DFT results

Experimentally, unstrained KSrCO3F (P-6m2) has a volume of 16.07 Å³/atom (293 K, diffraction). With PET-OMat-S+D3(BJ) (machine-learned potential), we obtain for KSrCO₃F (P-6m2, #187) (biaxially strained by +1% in the (0001) plane) a volume per atom of 17 Å^3/atom.
With RPBE, we obtain for TiAl (R-3m, #166) a near-Fermi-level density of states (DOS, window half-width ≈ 0.2 eV) of 1.116 states/eV per atom and an avg. Fermi velocity vF of 2.782 10⁵ m/s.
Calculations on Fe₃CoB₄ (Imm2, #44) (+0.5% uniaxial strain parallel to [100]) with PBE yield a longest B–neighbour distance in the first coordination sphere of 1.805 Å and an average lateral strain of -0.151 %.
As measured, YCo5 (P6/mmm) has a = 4.94, c = 3.98 Å and a density of 7.69 g/cm³ (hexagonal). Calculations on YCo5 (P6/mmm) with PBEsol yield an a-axis lattice constant of 4.838 Å, a cell parameter along the c axis of 3.897 Å, a density ρ of 8.063 g/cm^3, a mean NN distance of 2.463 Å, a minimum first-shell distance around Y of 2.793 Å and a longest Y–neighbour distance in the first coordination sphere of 3.106 Å.